formula & symmetry & case & theory & remark & magnetization M [μ_B/atom] & experiment \\
\hline
CoPtNi2 & I-4m2 & - & HSE06 & - & 1.1 & - \\
CrCoPt$_6$ & P4mm & - & LDA (VWN) & - & 0.0 & - \\
BaPrAlO4 & Cmcm & - & N12 & - & 0.3 & - \\
Fe$_3$CuO & Pm$\bar{3}$m & - & LDA & - & 1.3 & - \\
Lu$_2$IrCo & P4/mmm & at 10 GPa & LAK & - & 0.1 & - \\
FePtNi & Amm2 & - & TM & - & 1.3 & - \\
In$_2$CuMnS$_4$ & Amm2 & - & HSE06 & - & 0.5 & - \\
UCoGa & P$\bar{6}$2m & +2.4% biaxial strain in the (0001) plane & TM & - & 0.5 & unstrained UCoGa (P-62m): saturation moment per atom 0.2167 μB (spontaneous magnetization) \\
Rh5Ni2 & I4/mmm & at 6 GPa & PBEsol & - & 0.0 & - \\
Mn2Ge & P63/mmc & - & LDA & - & 1.0 & - \\
C15 uranium dialuminide & - & +3% uniaxial strain along [001], other dimensions held & TM & - & 0.9 & - \\
Fe$_3$CoSi$_4$ & R3 & +3.6% biaxial strain in the (0001) plane, other dimensions held & r2SCAN & - & 0.5 & - \\
RhCo$_5$ & P$\bar{6}$2m & - & LDA & - & 1.5 & - \\
chromium sulfide chloride & P3m1 & at 4 GPa & rev-vdW-DF2+SOC & - & 1.0 & - \\
NbCo$_4$Al$_3$ & I4/mmm & - & r2SCAN & - & 0.3 & - \\
SrPtNi$_4$ & P$\bar{6}$m2 & - & r2SCAN & - & 0.4 & - \\
VNiGe & P$\bar{6}$2m & - & r2SCAN & - & 0.6 & - \\
Fe3PtSi4 & R3 & - & PBEsol & - & 0.3 & - \\
Ta$_2$MnCuPt$_{12}$ & I4/mmm & -1% biaxial strain in the (001) plane & PBEsol & - & 0.3 & - \\
NpAl$_3$ & Pm$\bar{3}$m & +4.5% uniaxial strain along [110], other dimensions held & r2SCAN & not the ground state & 1.0 & - \\
Fe$_4$IrCoSi$_2$ & P$\bar{4}$m2 & - & r2SCAN & - & 1.3 & - \\
Fe$_2$Au$_3$Ge & P6$_3$/mmc & - & r2SCAN-L & - & 1.0 & - \\
V2FeIr3 & Cmmm & - & AM05 & doubtful & 0.1 & - \\
Fe$_6$PtPd & Fm$\bar{3}$m & - & mBEEF & - & 2.3 & - \\
C$_{10}$H$_6$Br$_2$CuI$_4$N$_2$ & P$\bar{1}$ & - & rVV10 & - & 0.0 & - \\
FeIr2Al4 & I4/mmm & on the lattice of FeCo2Al4 & vdW-DF & - & 0.0 & - \\
CoPtCu$_5$ & R3m & +2.4% biaxial strain in the (0001) plane & TM & - & 0.2 & - \\
copper aluminate spinel & - & - & r2SCAN & - & 0.1 & - \\
Ti4CoCu & P4/mmm & +1% biaxial strain in the (110) plane, other dimensions held & r2SCAN & - & 0.1 & - \\
CrPt2In & P4/mmm & +1.2% biaxial strain in the (001) plane & r2SCAN & - & 0.0 & - \\
MnRh$_2$In & P4/mmm & -1% biaxial strain in the (001) plane & WC & - & 1.1 & - \\
YMnC & P42/mmc & - & r2SCAN+rVV10 & not the ground state & 1.0 & - \\